NbV2Ge6 (C222, #21) / OFR2 / DOS within ~0.2 eV of E_F 0.538 states/eV per atom
MnCu5Sb (P4/mmm, #123) / PBEsol / lattice parameter along the a axis 3.561 Å / unit-cell edge length c 7.821 Å / density ρ 8.279 g cm⁻³ / ⟨d_NN⟩ 2.546 Å
CaTaNO2 (Imma, #74) / HSE06 / atomic volume 12.8 Å³ per atom
Pb2Pt2SSe3 (P4mm, #99) / r2SCAN / atomic volume 22.8 Å³ per atom
sodium zinc antimonide (P4/nmm, #129) / r2SCAN / atomic volume 24.2 Å³ per atom [experiment: volume = 24.61 Å³/atom (diffraction)]
Ti2MnFePd2Al2 (P-4m2, #115) / PBEsol / atomic volume 13.4 Å³ per atom
NbRuO4 (Cmmm, #65), lattice fixed to that of NbGeO4 / r2SCAN / net spin moment 0.20 μB per atom
SnSeTe (I2_12_12_1, #24) / evGW@r2SCAN / theoretical E_g (direct) 2.569 eV / median photon energy of the optical transitions 5.605 eV